Within r2SCANh, scheelite strontium tungstate is found to have a static k value of 8.5. Experiment gives SrWO4 (I41/a) a static permittivity of 7.9 (ceramic, microwave frequency). SmRh2 (Fd-3m) was studied in HSE06+D3 (remark: 4f moments left out), where its total magnetic moment per atom equals 0.00 Bohr magnetons per atom. Experiment gives it a saturation moment per atom of 0.11 μB (polycrystal, 2 K, vibrating sample magnetometry at 5 T). Within revTPSS, CdIn2S4 (Fd-3m) is found to have a unit cell dimension a of 10.934 Å. Experiment gives it a = 10.797 Å (spinel). rhombohedral bismuth ferrite was studied in rVV10, where its unit cell dimension a equals 5.641 Å and its c-axis lattice parameter equals 13.928 Å. Experiment gives BiFeO3 (R3c) a = 5.58, c = 13.9 Å (rhombohedral R3c perovskite, 298 K, hexagonal axes). tetragonal scheelite bismuth vanadate (I41/a, no. 88) (geometry: r2SCAN) was studied in r2SCAN0, where its calculated minimum direct energy gap equals 4.31 eV. Within optB86b-vdW, Co2VGa (Fm-3m, no. 225) is found to have a site-resolved spin magnetic moment of Co of 0.92 μ_B and a site-resolved spin magnetic moment of V of 0.21 μ_B. AlB2-type uranium diboride was studied in MS2, where its enthalpy of formation equals -0.53 eV per atom. In experiments on UB2 (P6/mmm), the formation enthalpy is -164.4 kJ/mol (298.15 K, fluorine combustion calorimetry). MgNi3C (Pm-3m, no. 221) was studied in BEEF-vdW, where its enthalpy of formation equals -0.10 eV per atom. zinc-blende aluminum phosphide was studied in PBEsol, where its ε_inf equals 8.31. Experimentally, it has an electronic permittivity of 7.6 (cubic). B2 cobalt aluminide (Pm-3m, no. 221) was studied in RPBE, where its elastic tensor component C33 equals 286 GPa, its elastic tensor component C44 equals 136 GPa and its elastic tensor component C66 equals 136 GPa. L21 Pd2TiIn was studied in RPBE, where its enthalpy of formation equals -0.55 eV per atom. Within AM05, B20 cobalt monosilicide (P213, no. 198) is found to have a bulk modulus K of 248 GPa. Experimentally, it has a bulk modulus of 207 GPa. Within r2SCAN, cubic perovskite potassium magnesium fluoride is found to have a G_iso of 53.5 GPa, a Young's modulus (isotropic average) of 131 GPa, an orientation-averaged Poisson's ratio of 0.228, an elastic tensor component C11 of 155 GPa, an elastic tensor component C12 of 42.8 GPa and an elastic tensor component C13 of 42.8 GPa. Experiment gives it a shear modulus of 48.86 GPa (cubic perovskite, 298 K, Hill average of single-crystal elastic constants, ultrasonic pulse), a Poisson's ratio of 0.233 (perovskite, single crystal, 293 K, Hill average of single-crystal constants, ultrasonic pulse), a C11 of 138 GPa and a C12 of 43.6 GPa. thallium bismuth telluride (R-3m, no. 166) was studied in revPBE, where its volume per atom equals 37.8 Å^3/atom. Within LAK, lanthanum copper oxytelluride (P4/nmm, no. 129) (geometry: r2SCAN) is found to have a calculated energy gap of 1.56 eV. In experiments on it, the band gap is 2.3 eV (ZrCuSiAs type). Within rVV10, Lu5Sn3 (P63/mcm) is found to have a volume per atom of 26.7 Å^3/atom. Within r2SCAN, ilmenite cobalt titanate is found to have a unit cell dimension a of 5.058 Å and a c-axis lattice parameter of 13.843 Å. As measured, CoTiO3 (R-3) has a = 5.044, c = 13.961 Å (ilmenite). aragonite CaCO3 (Pnma) was studied in r2SCANh (remark: of the electrons alone, at long wavelengths), where its refr. index equals 1.64 and its linear birefringence equals 0.150. When it is measured, the refractive index is 1.63 (aragonite, at 589 nm, average over directions) and the size of the birefringence is 0.155 (aragonite, at 589 nm, gamma minus alpha). cubic Y2O3 (Ia-3) was studied in BLYP, where its longitudinal velocity of sound equals 6.68 km s⁻¹, its transverse acoustic velocity equals 3.60 km s⁻¹ and its θD equals 479 K. As measured, it has a longitudinal speed of sound of 6.931 km/s (polycrystal, 99.7% dense, ultrasonic), a transverse speed of sound of 3.67 km/s (polycrystal, 99.99% dense, ultrasonic pulse-echo) and a Debye temperature of 487.1 K (cubic, polycrystal, 298 K, from elastic constants, resonance). manganese orthosilicate (Pnma, no. 62) was studied in r2SCAN, where its unit cell dimension a equals 10.537 Å and its c-axis lattice parameter equals 4.889 Å. Measurements on Mn2SiO4 (Pnma) find a = 10.599, b = 6.253, c = 4.901 Å (neutron powder diffraction, on the paper's own axes). Within PBEsol, GdAg2 (I4/mmm) is found to have a unit cell dimension a of 3.697 Å and a c-axis lattice parameter of 9.225 Å. When it is measured, a = 3.728, c = 9.296 Å (MoSi2 type, X-ray diffraction). K4Nb2S11 (Pca21) was studied in vdW-DF2, where its unit cell dimension a equals 13.546 Å, its cell parameter along the b axis equals 7.526 Å and its c-axis lattice parameter equals 18.523 Å. Experimentally, it has a = 13.107, b = 7.471, c = 17.966 Å (293 K, diffraction, on the paper's own axes). Within HSE06+D3, hausmannite (manganese(II,III) oxide) (remark: D3 may have made this false; the highest of several in any direction) is found to have a wavenumber of the LO mode at the zone centre of 732 1/cm. Within rev-vdW-DF2, D022 NbAl3 (I4/mmm) is found to have a volume per atom of 15.9 Å^3/atom. Within PBE+D3, RbClO3 (R3m) is found to have an enthalpy of formation of -0.82 eV per atom. Experiment gives it a formation enthalpy of -402.9 kJ/mol (298 K). C15 ZrCo2 (Fd-3m) was studied in r2SCANh, where its unit cell dimension a equals 6.985 Å. In experiments on it, a = 6.94 Å (MgCu2 type). SrBi2O6 (P-31m, no. 162) was studied in vdW-DF3-opt2, where its volume per atom equals 16.1 Å^3/atom. In the lab, it shows a volume of 15.77 Å³/atom (diffraction). Within revPBE, orthorhombic holmium orthoferrite is found to have a unit cell dimension a of 5.668 Å, a cell parameter along the b axis of 7.704 Å and a c-axis lattice parameter of 5.300 Å. Experimentally, it has a = 5.283, b = 5.591, c = 7.61 Å (orthorhombic GdFeO3-type perovskite, 300 K, Pbnm setting, powder XRD, on the paper's own axes). rubidium hexafluorozirconate (P-3m1, no. 164) was studied in r2SCAN+rVV10 (remark: the highest of several in any direction), where its wavenumber of the LO mode at the zone centre equals 589 1/cm. Within PBE, phenacite-type germanium nitride is found to have a unit cell dimension a of 8.125 Å and a c-axis lattice parameter of 3.113 Å. Measurements on it find a = 8.038, c = 3.074 Å (β). Within HSEsol, Mg3Al2Si3O12 (Ia-3d, no. 230) (remark: the highest polar mode's) is found to have a TO phonon wavenumber at the Brillouin zone centre of 996 1/cm. B20 PtAl (P213, no. 198) was studied in OFR2, where its unit cell dimension a equals 4.867 Å. In experiments on it, a = 4.863 Å (FeSi type, powder XRD with LaB6 standard).